Calculated properties

cubic titanium (Fm-3m) by revPBE → elastic constant C44 58.20 GPa, ν (Hill average) 0.336, speed of sound (longitudinal, polycrystalline) 5.833 km s⁻¹, speed of sound (shear waves, polycrystal) 2.899 km s⁻¹, elastic-constant Debye temperature TD 371.6 K; vs expt.: Ti (P63/mmc): Poisson's ratio = 0.308 (298 K, ultrasonic sound velocities), longitudinal speed of sound = 6.07 km/s (polycrystal, 295 K); Ti (hcp, P63/mmc): transverse speed of sound = 3092 m/s, or 3.092 km/s (polycrystal); Ti (phase not stated): Debye temperature = 420 K (mostly from low-temperature calorimetry)
hexagonal NdNiPdAl3 (P63/mmc) by PET-OMat-S (machine-learned potential) → cell volume per atom 17.5 A^3/atom
monoclinic Ba2SrTi3O9 (Cm), (001) in-plane biaxial strain of -0.5% by MACE-MPA-0+D3(BJ) (machine-learned potential) → cell volume per atom 12.6 A^3/atom
orthorhombic Sc2ZrAs2Se2 (Pmmm) by LDA → cell volume per atom 21.2 A^3/atom
monoclinic TaWSe4 (C2/m), (100) in-plane biaxial strain of +1.5% by optB88-vdW → strain energy 5.988 meV/atom, mean in-plane normal stress in the tension-positive convention 2.883 GPa
germanium monoselenide, nanosheet by PBEsol → average two-dimensional elastic modulus E2D 36.38 N/m
Zn2GeSiN4 (P21), +1% biaxial strain in the (001) plane by PBE → cell volume per atom 11.4 A^3/atom
monoclinic ordered Ta0.5Nb0.5BiO5 (Pm), constrained to the TaNbV2O10 lattice by HSE06 → calculated band-gap energy 2.01 eV